DFT results

GGA-PBEsol predicts that a phosphorus-for-nitrogen substitution (P_N) in BCaNRu (space group P4/nmm) (1 in 8) has a density of electronic states g(E) within roughly 0.4 eV on either side of the Fermi level of 0.370 states/eV per atom. Experimentally, As3H4MnNS6 (R3) has a band gap of 2.08 eV (optical absorption edge). HSE gives As3H4MnNS6 (space group R3) a calculated largest Eg near the Fermi energy of 2.784 eV, a calculated E_LUMO − E_HOMO of 2.784 eV and a largest atomic spin magnetic moment of 4.528 μB. GGA-PBEsol predicts that a nitrogen-for-oxygen substitution (N_O) (site 4 of 4) in BaO4Ru (space group P2_1/c) (1 in 16) has a net μ_spin per cell of 7 μB and a largest atomic spin magnetic moment of 0.853 μB. BEEF-vdW gives a neutral H interstitial in MgCd2ZnSe4 (space group Pm) (32-atom cell) a net μ_spin per cell of 0.925 μB and a largest atomic spin magnetic moment of 0.228 μB.